Calculated properties

Sr$_2$PN$_3$ in Cmce, orthorhombic; DFT (r2SCAN); volume 14.4 Å³ per atom
Tb2Cu(SO4)2(OH)4 in P21/c; DFT (r2SCAN); volume 10.6 Å³ per atom; vs measured: volume = 10.72 Å³/atom (293 K, diffraction)
Ba3Sc2S6 in I4/mmm; r2SCAN+rVV10; volume 27.4 Å³ per atom
rubidium aluminum sulfate in P$\bar{3}$m1, trigonal; DFT (r2SCAN); volume 14.4 Å³ per atom
Rb$_{10}$SrSn$_{12}$ in I$\bar{4}$3m, cubic; DFT (r2SCAN); volume 42.0 Å³ per atom
Ca$_3$Se$_2$S in Immm, orthorhombic; r2SCAN+rVV10; volume 24.8 Å³ per atom
ScSnNbO$_6$ in P4$_2$nm, tetragonal; DFT (r2SCAN); volume 12.0 Å³ per atom
NH$_4$VO$_3$ in Pbcm, orthorhombic; r2SCAN+rVV10; volume 9.0 Å³ per atom
Sr$_2$InGaS$_5$ in Cmc2$_1$, orthorhombic; DFT (r2SCAN); volume 23.4 Å³ per atom
strontium cobalt molybdenum oxide Sr₂CoMoO₆ in No. 2; r2SCAN+U; volume 12.4 Å³ per atom
thallium(I) arsenate in P6$_3$, hexagonal; DFT (r2SCAN); volume 21.5 Å³ per atom
Sc$_3$CrO$_6$ in R$\bar{3}$, rhombohedral; r2SCAN+U; volume 11.4 Å³ per atom
SmZrF$_7$ in P2$_1$, monoclinic; DFT (r2SCAN); volume 16.2 Å³ per atom; vs measured: volume = 15.87 Å³/atom (diffraction)
zirconium nitride fluoride in P2$_1$/c, monoclinic; DFT (r2SCAN); volume 12.7 Å³ per atom
scheelite-type silver perrhenate; DFT (r2SCAN); volume 13.9 Å³ per atom; vs measured: volume = 14.18 Å³/atom (297 K, diffraction)
ordered Hg$_{0.75}$Zn$_{0.25}$S in P$\bar{4}$3m, cubic; r2SCAN+rVV10; volume 23.9 Å³ per atom
rutile-type chromium dioxide; DFT (r2SCAN); volume 9.4 Å³ per atom; vs measured: volume = 9.50 Å³/atom (diffraction)
Ba$_2$CaSeO$_6$ in Fm$\bar{3}$m, cubic; DFT (r2SCAN); volume 13.8 Å³ per atom
Ag$_6$TiF$_{12}$ in R$\bar{3}$, rhombohedral; DFT (r2SCAN); volume 14.8 Å³ per atom
Y$_5$N in R$\bar{3}$m, rhombohedral; DFT (r2SCAN); volume 27.2 Å³ per atom
FeTi$_4$(PO$_4$)$_6$ in P$\bar{1}$, triclinic; r2SCAN+U; volume 12.6 Å³ per atom
dicalcium silicate in P2$_1$/c, monoclinic; DFT (r2SCAN); volume 13.5 Å³ per atom; vs measured: volume = 12.32 Å³/atom (diffraction)
gadolinium disulfide in P2$_1$/c, monoclinic; DFT (r2SCAN); volume 20.7 Å³ per atom
PdV$_2$O$_6$ in C2/c, monoclinic; DFT (r2SCAN); volume 13.9 Å³ per atom
YBi$_2$O$_4$Br in P4/mmm, tetragonal; DFT (r2SCAN); volume 17.4 Å³ per atom; vs measured: volume = 17.10 Å³/atom (diffraction)
tungsten oxytetrafluoride in I4, tetragonal; r2SCAN+rVV10; volume 13.2 Å³ per atom; vs measured: WOF4 (C2/m): volume = 14.86 Å³/atom (diffraction)
Ag$_2$MgSnTe$_4$ in I$\bar{4}$2m, tetragonal; r2SCAN+rVV10; volume 33.1 Å³ per atom
MgHg2Cd2Te5 in I-4m2; r2SCAN+rVV10; volume 34.4 Å³ per atom
X1-holmium monosilicate; DFT (r2SCAN); volume 12.3 Å³ per atom; vs measured: volume = 12.47 Å³/atom (diffraction)
Zn$_2$Ni$_3$O$_8$ in C2/m, monoclinic; r2SCAN+U; volume 9.7 Å³ per atom
MgMnP2O7 in C2; r2SCAN+U; volume 11.0 Å³ per atom
CsTiBr$_3$ in C2/m, monoclinic; r2SCAN+U+rVV10; volume 32.3 Å³ per atom; vs measured: CsTiBr3 (P63/mmc): volume = 32.27 Å³/atom (diffraction)